Computed values

In the lab, unstrained MgCl2 (P-3m1) shows a volume of 22.68 Å³/atom (diffraction). When β-MgCl2 in P-3m1 (+1% biaxial strain in the (0001) plane) is calculated with DFT (LDA), the average volume per atom is 21.0 A^3/atom.
We ran DFT-PBE on rhombohedral ordered In1.5Ga0.5O3 in R3 ([0001] axis strained by +2.4%, remaining dimensions unchanged) and found that its computed Eg is 1.06 eV.
We ran DFT-PBEsol on orthorhombic FeCoB2 in Pmc21 ((001)-plane biaxial strain: -3.6%) (remark: doubtful) and found that its strain energy per atom is 31.43 meV/atom.
We ran DFT-PBEsol on Cd2SeTe in P4/mmm and found that its volumetric mass density is 7.210 g/cm3, its mean NN distance is 2.913 Å, its lattice parameter a is 4.119 Å, its lattice constant c is 5.855 Å and its average nearest-neighbor distance at the 6-coordinate Cd site is 2.918 Å.
In experiments on LaCrGe3 (hexagonal perovskite, P63/mmc), the ordered moment is 1.4 μB (for Cr, 5 K, neutron powder diffraction). We ran DFT-PBEsol on hexagonal LaCrGe3 in P63/mmc (opposite spins on successive (0001) layers) and found that its average DOS within approximately ±0.2 eV of the Fermi level is 0.630 states/eV per atom and its maximum site-projected spin moment is 1.827 μB.
We ran PET-MAD-S 1.6 (machine-learned potential) on YLuO3 in P3m1 (-1% biaxial strain in the (11-20) plane) and found that its strain energy per atom is 1.621 meV/atom and its average in-plane normal stress (+ tensile, − compressive) is -2.015 GPa.
We ran DFT-HSE06 on a nanosheet of molybdenum ditelluride (MoTe2) (both in-plane lattice constants changed by -0.5%) and found that its valence band maximum below the vacuum level is 5.20 eV.
Measurements on Si (Fd-3m) find a volume of 20.02 Å³/atom (diffraction). When silicon-XII is calculated with DFT-PBEsol, the average volume per atom is 17.8 A^3/atom.
Experiment gives MgTiO3 (R-3) a band gap of 3.7 eV (geikielite). When geikielite (magnesium titanate) in R-3 is calculated with HSEsol, the computed lowest direct bandgap is 5.225 eV.
We ran DFT-r2SCAN on wurtzite Si0.5Ge0.5 in P63mc and found that its average volume per atom is 21.4 A^3/atom.
We ran DFT-PBE on HfTi3O8 in Cmmm (+2% uniaxial strain along [100]) and found that its directional harmonic mean hole mass ⟨1/mh*⟩⁻¹ is 3.734 m_e, its strain energy per atom is 4.623 meV/atom and its σ_uniaxial (tensile > 0) is 6.834 GPa.
We ran MACE-MPA-0 (machine-learned potential) on trigonal CoAuIn3 in P3m1 and found that its min. optical phonon freq. at Γ (imag. as negative) is 65.68 1/cm.
We ran DFT-PBE on MoWO5 in Pmma and found that its average DOS within approximately ±0.4 eV of the Fermi level is 0.260 states/eV per atom, its degree of spin polarisation around EF is 7.09 % and its maximum site-projected spin moment is 1.014 μB.
We ran DFT-PBEsol on hexagonal cadmium telluride (CdTe) in P63/mmc (remark: doubtful) and found that its average DOS within approximately ±0.2 eV of the Fermi level is 0.220 states/eV per atom.
We ran EAM (force field) on tetragonal MoFe2Al in I4/mmm ((001)-plane biaxial strain: -3%) (remark: doubtful) and found that its strain energy per atom is 12.66 meV/atom and its average in-plane normal stress (+ tensile, − compressive) is -4.800 GPa.
As measured, unstrained RuGe0.5Si0.5 (alloy, P213) has a band gap of 0.2 eV (electrical transport). We ran WC on orthorhombic ordered RuGe0.5Si0.5 in Pmc21 (lattice fixed to that of Ni2GeSi) and found that its computed Eg is 0.00 eV.